LiCuGa (P63/mmc); DFT (r2SCAN); ρ$_{calc}$: 5.72 g/cc; E$_{hull}$ (compound itself excluded from the hull): 37 meV/atom; cohesive energy (E$_{coh}$): 3.00 eV atom⁻¹; density of states at the Fermi level: 0.27 per eV per atom
half-Heusler HfNiSn (F-43m); RPA on RPBE's orbitals, for r²SCAN's lowest face; E$_{surf}$ (RPA): 2.17 J/m²
dizinc stannate (Zn$_2$SnO$_4$) (Pbam); r²SCAN+rVV10; B$_0$: 174 GPa [expt.: Zn2SnO4 (inverse cubic spinel, Fd-3m): bulk modulus = 150 GPa (300 K, high-pressure synchrotron powder XRD)]
zinc(II) sulfate (ZnSO$_4$) (I$\bar{4}$), (301) surface; DFT (r2SCAN); E$_{surf}$: 0.59 J/m²
LiUNbO$_6$ (P2$_1$/c); DFT (r2SCAN); separation between the self-trapped electron level and the bottom of the conduction band: 1.29 eV; self-trapping energy E$_{ST}$ for electrons: 0.55 eV
Pd4Ag (R-3m); DFT (r2SCAN); ρ$_{calc}$: 11.54 g/cc; E$_{hull}$ (compound itself excluded from the hull): 14 meV/atom; cohesive energy (E$_{coh}$): 3.87 eV atom⁻¹; density of states at the Fermi level: 1.16 per eV per atom
(010)-oriented V$_2$Mn$_3$Ga surface (Cmmm); BEEF-vdW, on RPBE's structures (remark: relaxed again to a volume 8% smaller than its try's); BEEF-vdW hydrogen adsorption energy E$_{ads}$: -0.72 eV; BEEF-vdW nitrogen adsorption energy E$_{ads}$: -1.92 eV; hydrogen adsorption energy minus nitrogen adsorption energy with the BEEF-vdW functional: 1.20 eV
Rh$_2$Cu (P$\bar{3}$m1); DFT (r2SCAN); E$_{form}$: 0.03 eV atom⁻¹
V$_3$GeC$_2$ (P6$_3$/mmc); DFT (r2SCAN); magnetic moment per atom: 0.00 μ_B/atom
AuInTe$_2$ (I$\bar{4}$2m); r²SCAN+rVV10; elongation of the Wulff shape: 1; Wulff shape flatness: 2.07; percentage of total facet area from the dominant form in the equilibrium morphology: 41 %; weighted surface energy of the Wulff shape: 0.33 J/m²; formation energy of a 5-nanometer particle: -0.176 eV atom⁻¹; equilibrium crystal shape (ECS) sphericity Ψ: 0.84
Gd2USe5 (#62); DFT (r2SCAN); ρ$_{calc}$: 7.84 g/cc; E$_{hull}$ (compound itself excluded from the hull): 8 meV/atom; cohesive energy (E$_{coh}$): 5.18 eV atom⁻¹
Nd$_2$AgSe (Cmcm); r²SCAN+rVV10; B$_0$: 71 GPa
oxalonitrile (C$_2$N$_2$) (Pa$\bar{3}$); hybrid DFT (HSE06); calculated band gap E$_g$: 6.37 eV
(001)-oriented YRuIn$_5$ surface (P4/mmm); DFT (r2SCAN); E$_{surf}$: 0.98 J/m²
Sr$_2$Zn$_3$(PO$_4$)$_2$(TeO$_3$)$_2$ (P2$_1$/c); r²SCAN+rVV10; magnetic moment per atom: 0.00 μ_B/atom
Ag$_2$Zn(SCN)$_4$ (C2/c); hybrid DFT (HSE06); calculated direct gap E$_g$^dir: 4.29 eV